Ni4B3 (C2/c): calculated and measured properties

### Density
| source | value | notes |
|---|---|---|
| DFT (LDA) | 7.846 g/cm³ | calculated |
| DFT (r2SCAN) | 7.6 g/cm³ | calculated |
| DFT-PBEsol | 7.663 g/cm³ | calculated |
| DFT-PBE | 7.413 g/cm³ | calculated |
| measured | 7.43 g/cm³ | monoclinic, theoretical density from lattice |

### Volume
| source | value | notes |
|---|---|---|
| MACE-MPA-0 (machine-learned potential) | 8.427 Å³/atom | calculated |
| PET-OMAD-S (machine-learned potential) | 8.257 Å³/atom | calculated |
| DFT-PBEsol | 8.271 Å³/atom | calculated |
| PET-OMat-S (machine-learned potential) | 8.462 Å³/atom | calculated |
| vdW-DF-C09 | 8.369 Å³/atom | calculated |
| CHGNet 0.3.0 (machine-learned potential) | 8.524 Å³/atom | calculated |
| DFT (r2SCAN) | 8.34 Å³/atom | calculated |
| DFT (LDA) | 8.079 Å³/atom | calculated |
| DFT-PBE | 8.551 Å³/atom | calculated |
| SevenNet-0 (machine-learned potential) | 8.471 Å³/atom | calculated |
| measured | 8.52 Å³/atom | diffraction |